DFT results

- RhAuSn2 (P-3m1, #164): DFT-r2SCAN basal-plane ρ_e-ph at 300 K 9.727 μΩ·cm, phonon-limited resistivity along the c axis at 300 K 24.50 μΩ·cm, total EPC strength λ 0.472, conduction-electron mean free path at 300 K 9.045 nm
- HgMn3Se3Te (P3m1, #156): DFT-PBEsol (remark: not the ground state) frequency of the lowest Γ-point optical mode (negative values denote imaginary frequencies) 21.40 cm^-1
- ZnSnAs2 (zinc tin diarsenide) (R3m, #160): DFT-PBEsol volume per atom 25 Å³/atom [measured: ZnSnAs2 (I-42d): volume 25.04 Å³/atom (diffraction)]
- ZnSiAsP (I212121, #24): optB86b-vdW formation enthalpy -0.2 eV per atom
- MgNaAgSnS4 (I-4, #82): DD-RSH-CAM calculated bandgap 3.3 eV
- K2Li2SeTe (P4mm, #99): DFT-PBEsol frequency of the lowest Γ-point optical mode (negative values denote imaginary frequencies) 79.43 cm^-1, average ε_∞ 4.399, mean long-wavelength refractive index 2.098, n_e − n_o -0.068
- ordered GeS1.5Se0.5 (Pm, #6), +2% equibiaxial strain in (100): DFT-HSE06 calculated minimum vertical band gap 1.141 eV
- Hf2CuGa (Amm2, #38): DFT-HSE06 (remark: doubtful: it includes the strain energy of another functional's geometry) formation enthalpy -0.3 eV per atom
- TiNb (Fd-3m, #227): BEEF-vdW DOS near E_F (about ±0.2 eV) 2.041 states/eV per atom, average Fermi velocity 3.186 10⁵ m/s
- ScPt2Zn3 (P6/mmm, #191), -0.5% equibiaxial strain in (0001): DFT-PBEsol frequency of the lowest Γ-point optical mode (negative values denote imaginary frequencies) 27.58 cm^-1
- Ga2Al2N3P (Pmm2, #25): PET-OMAD-S (machine-learned potential) (remark: without LO-TO splitting) highest optical phonon frequency at Γ 642 cm^-1
- Lu2CoNi3 (R-3m, #166): DFT-HSE06 polycrystalline transverse sound velocity 1.499 km s⁻¹, elastic-constant Debye temperature T_D 203.8 K
- Al8NP7 (P-4m2, #115): PET-OMat-S (machine-learned potential) bulk modulus 88 GPa
- Rb2NaTlI4 (P2/m, #10): DFT (LDA) hole effective mass (harmonic mean over directions) 0.935 m_e, isotropic shear modulus μ (Hill approximation) 7.30 GPa, aggregate Young's modulus Y (VRH) 19.26 GPa, VRH Poisson's ratio 0.319, longitudinal wave speed c_L in a polycrystal 2.409 km s⁻¹
- Sn2Ge2PAs3 (C2, #5): DFT-PBEsol mean distance d_avg of the 4 nearest atoms from the Sn site 2.828 Å
- CdPbSe2 (P4/mmm, #123): DFT-PBEsol frequency of the lowest Γ-point optical mode (negative values denote imaginary frequencies) 30.02 cm^-1